DFT results

formula & symmetry & case & functional & result & measured \\
\hline
Co1 O2 Zn1 & P-4m2 & - & PBEsol & formation energy per atom -1.00 eV/atom & - \\
ordered CdS0.25Se0.25Te0.5 & Pm & (001) plane strained biaxially by -3% & PBEsol & maximum distance from Te to its first-shell neighbors 2.783 Å; (001) out-of-plane strain 3.366 % & - \\
iridium(IV) selenide & P-3m1 & (0001) plane strained biaxially by -1.2% & LDA & density of states at the Fermi energy 0.591 states/eV per atom; average electron speed at the Fermi level 4.723 10⁵ m/s; energy difference ΔE with respect to the unstrained lattice 4.222 meV/atom; average in-plane stress (tensile positive) -2.853 GPa & - \\
ordered HfPtS3.5Se0.5 & Cm & - & PBEsol & formation energy per atom -0.98 eV/atom & - \\
Co1 Fe7 & Im-3m & uniaxial strain ε = -2% along [110] & PBE & V/N 11.4 Å^3/atom & - \\
Fe3 Ni2 Pd1 & C2/m & - & LDA & mean density of states in a window of roughly ±0.2 eV centred on E_F 0.974 states/eV per atom; spin polarization near the Fermi level -37.66 %; maximum local spin moment 2.632 μB & - \\
Pt1 Ru11 & Pmm2 & uniaxially strained by +1.5% along [100], zero transverse strain & r2SCAN & mean density of states in a window of roughly ±0.4 eV centred on E_F 0.858 states/eV per atom; energy difference ΔE with respect to the unstrained lattice 5.308 meV/atom; tension-positive uniaxial stress 8.095 GPa & - \\
In1 Sn1 & P6_3/mmc & (11-20) plane strained biaxially by +1% & LDA & mean density of states in a window of roughly ±0.2 eV centred on E_F 0.549 states/eV per atom & - \\
HfZrTi2Si4 & Pm & +2.4% biaxial strain in the (001) plane & PBEsol & mean density of states in a window of roughly ±0.2 eV centred on E_F 0.293 states/eV per atom; energy difference ΔE with respect to the unstrained lattice 15.42 meV/atom; average in-plane stress (tensile positive) 6.384 GPa & - \\
Pt2TlS3 & P-3m1 & +0.75% biaxial strain in the (0001) plane & HSE06@PBE & calculated energy band gap 1.64 eV & - \\
O6 Si1 Te2 & P2_1/c & - & LDA & electron effective mass m* 0.90 m₀ & - \\
NiO & P63mc & on the lattice of ZnO & revPBE & mean density of states in a window of roughly ±0.2 eV centred on E_F 0.846 states/eV per atom; average electron speed at the Fermi level 1.983 10⁵ m/s; spin polarization near the Fermi level -83.85 %; maximum local spin moment 1.549 μB & unstrained NiO (Fm-3m): ordered moment = 2.2 μB (for Ni, 300 K, magnetic X-ray scattering) \\